Q: What does PBE+D3 give for ordered Sn$_{0.5}$Ge$_{0.25}$Si$_{0.25}$ (space group P$\bar{4}$m2) (-0.5% biaxial strain parallel to (001))?
A: The volume per atom is 28.3 Å³ per atom.

Task: estimate the MACE-MPA-0 (machine-learned potential) result for cubic perovskite SrVO$_{3}$.
Answer: volume per atom 12.1 Å³ per atom
In the lab, SrVO3 (Pm-3m) shows a volume of 11.32 Å³/atom (diffraction).

Q: What does GGA-PBE give for delafossite silver aluminum oxide (space group R$\bar{3}$m)?
A: The volume per atom is 11.4 Å³ per atom.
Measurements on AgAlO2 (P63/mmc) find a volume of 11.09 Å³/atom (diffraction).

Q: What does PET-MAD-S 1.6 (machine-learned potential) give for Sn4S5Se2Te (space group Cm)?
A: The volume per atom is 25.8 Å³ per atom.

Task: estimate the optB88-vdW result for Pt (space group Fm-3m).
Answer: volume per atom 15.8 Å³ per atom
When Pt (Fm-3m) is measured, the volume is 15.09 Å³/atom (diffraction).

Task: estimate the rVV10 result for GaBNSb (space group R3m).
Answer: volume per atom 15.8 Å³ per atom

Q: What does MACE-MPA-0 (machine-learned potential) give for Lu$_{4}$ZrO$_{4}$Se$_{4}$ (space group C2/m)?
A: The volume per atom is 18.9 Å³ per atom.

Q: What does r²SCAN give for ordered W$_{0.5}$Mo$_{0.5}$O$_{3}$ (space group Cmmm)?
A: The volume per atom is 14.9 Å³ per atom.

Task: estimate the GGA-PBEsol result for InN (space group F-43m) (-0.8% biaxial strain in the (001) plane).
Answer: volume per atom 15.4 Å³ per atom
Experiment gives unstrained InN (P63mc) a volume of 15.39 Å³/atom (diffraction).

Task: estimate the PBE+D4 result for cubic perovskite rubidium cadmium trifluoride.
Answer: volume per atom 18.0 Å³ per atom

Q: What does LDA give for ordered GeTe$_{0.25}$Se$_{0.75}$ (space group R3m)?
A: The volume per atom is 22.7 Å³ per atom.

Task: estimate the GGA-PBEsol result for ordered Ge$_{0.5}$Si$_{0.5}$O$_{2}$ (space group P2$_{1}$).
Answer: volume per atom 14.8 Å³ per atom

Task: estimate the rigid-ion Morse (force field) result for BaSrTi2O6 (space group Fm-3m) (+1.5% uniaxial strain along [111]).
Answer: volume per atom 12.6 Å³ per atom

Task: estimate the GGA-PBEsol result for AlB2-type chromium diboride.
Answer: volume per atom 7.4 Å³ per atom
As measured, it has a volume of 7.82 Å³/atom (diffraction).

Q: What does GGA-PBEsol give for ScNbGa$_{4}$ (space group F222)?
A: The volume per atom is 16.9 Å³ per atom.

Task: estimate the EAM (force field) result for Ti$_{4}$CoAl$_{7}$ (space group Imm2).
Answer: volume per atom 16.5 Å³ per atom